Calculated properties

1. TiTa3NbC5 in R3m: PBEsol volume per atom 10.8 Å³ per atom
2. Cu3 Pd3 Sn2 in R-3m, at 4 gigapascals: PBE volume per atom 15.1 Å³ per atom
3. Cu3 P1 Te4 in I-42m: MACE-MPA-0 (machine-learned potential) volume per atom 26.3 Å³ per atom
4. Nb2 O10 Ta1 V1 in Pm, at 8 gigapascals: PBE+U volume per atom 13.2 Å³ per atom
5. SiO2 (silica) in Pna21, +2.4% axial strain in the [010] direction: PET-OMat-S (machine-learned potential) volume per atom 15.9 Å³ per atom; vs measured: unstrained SiO2 (P3121): volume = 12.58 Å³/atom (diffraction)
6. Hf3 O8 Zr1 in I-42m, (100) in-plane biaxial strain of -1.5%: PBEsol volume per atom 10.6 Å³ per atom
7. Al4 As1 P3 in Cm: PET-OMat-S (machine-learned potential) volume per atom 21.5 Å³ per atom
8. Pb1 S1 Se1 Zn1 in P3m1: PET-MAD-S 1.6 (machine-learned potential) volume per atom 28.1 Å³ per atom
9. ZnSiO3 (zinc metasilicate) in Ibam, +1% axial strain in the [010] direction: SevenNet-0 (machine-learned potential) volume per atom 14.5 Å³ per atom; vs measured: unstrained ZnSiO3 (C2/c): volume = 11.05 Å³/atom (diffraction)
10. Ge2 Pb1 Sn1 in Pmm2, -0.8% axial strain in the [001] direction: PBE volume per atom 31.4 Å³ per atom
11. Ge4 Pb1 Si3 in P3m1: PBE volume per atom 24.4 Å³ per atom
12. Au1 Co3 In4 in P3m1: PBEsol volume per atom 17.5 Å³ per atom
13. zinc-blende GaP in F-43m, +2.4% biaxial strain in the (001) plane: GFN1-xTB (tight binding) volume per atom 23.1 Å³ per atom; vs measured: unstrained GaP (F-43m): volume = 20.24 Å³/atom (diffraction)
14. Au1 Cu1 Te4 V2 in P-6m2, at 15 gigapascals: SevenNet-0 (machine-learned potential) volume per atom 19.3 Å³ per atom
15. NiAs-type PtSn in P63/mmc: SevenNet-0 (machine-learned potential) volume per atom 20.9 Å³ per atom; vs measured: volume = 19.81 Å³/atom (diffraction)
16. hexagonal germania: PBE volume per atom 14.2 Å³ per atom; vs measured: volume = 13.53 Å³/atom (diffraction)